Calculated properties

compound & symmetry & system & theory & remark & result & observed \\
\hline
La₂ScInO₆ & P2₁/c & (010) surface plane, 11.5 Å thick film & PBE & - & electron affinity (EA) 2.78 eV & - \\
SnGeSi2O8 & Cmmm & neutral Si vacancy, 24-atom cell, from the pure elements & PW91 & - & defect formation enthalpy ΔHf 13.05 eV & - \\
ordered Mg₀.₂₅Zn₀.₂₅Cd₀.₅O & Amm2 & - & HSE06 & - & computed band gap 1.91 eV & - \\
MoIr & P-6m2 & (11-20) surface, 8.2 Å film & LDA & doubtful & DOS within ~0.2 eV of EF 1.024 states/eV per atom & - \\
ordered SnS₁.₂₅Se₀.₇₅ & Pm & 2D slab, 2 layers thick & HSE06@PBE & - & computed band gap 1.61 eV & bulk SnS1.25Se0.75 (alloy, P-3m1): optical gap = 1.71 eV (300 K, piezoreflectance) \\
Pt2Pd2GeSi3 & Pm & - & r2SCAN+rVV10 & doubtful: it includes the strain energy of another functional's geometry & heat of formation -0.58 eV atom⁻¹ & - \\
ScSbSe₂Te & R3m & - & PBE+D3(BJ) & without LO-TO splitting & top zone-centre optical mode 255 cm^-1 & - \\
In9Al2GaSe12 & P31m & - & PBE+D3(BJ) & - & electron effective mass m* 0.10 m_0 & - \\
MgSiO₃ & C2/m & (001) surface plane, 22.1 Å thick film & rigid-ion Morse (force field) & - & surface energy γ 1.59 J/m² & - \\
GaTe & R3m & 2D slab, 2 layers thick & LDA & - & cleavage energy Ecl 0.17 J/m² & - \\
CuNi3 & Pm-3m & (111) surface, 10.1 Å film & r2SCAN & - & maximum spin magnetic moment on a single atom 0.779 μB & - \\
ordered Mg₀.₅Zn₀.₅Al₂O₄ & F-43m & neutral O monovacancy (V_O) (next to 3 Al and 1 Zn), 28-atom simulation cell & PBE & - & computed largest energy gap near the Fermi level 2.527 eV; computed electronic gap between occupied and empty levels 2.527 eV & - \\
NaLiCO₃ & C2/m & - & r2SCAN & - & computed band gap 4.81 eV & - \\
TiMoN₂ & P6₃/mmc & neutral Ti monovacancy (V_Ti), 32-atom host supercell, chemical potentials taken from the elemental phases & MACE-MPA-0 (machine-learned potential) & - & defect formation enthalpy ΔHf 2.75 eV & - \\
Rh2O3 & R-3c & (0001) surface, 14.0 Å film & PBE & - & average nearest-neighbor distance 2.008 angstrom; distance between the top and bottom atomic planes of the slab 12.72 angstrom; shortest interatomic distance 1.923 angstrom & - \\
Ag & Fm-3m & - & PET-OMat-S (machine-learned potential) & - & modulus of rigidity (Hill average) 21.85 GPa; Young's modulus (Voigt–Reuss–Hill average) 60.52 GPa; c11 102.5 GPa; c12 79.89 GPa; c44 33.95 GPa & shear modulus = 28 GPa (single crystal), Young's modulus = 79 GPa (polycrystal, 291 K, worked, static or longitudinal vibrations), C11 = 122 GPa (cubic, 298 K), C12 = 89.7 GPa (fcc, single crystal, 298 K), C44 = 46.1 GPa (fcc, 298 K) \\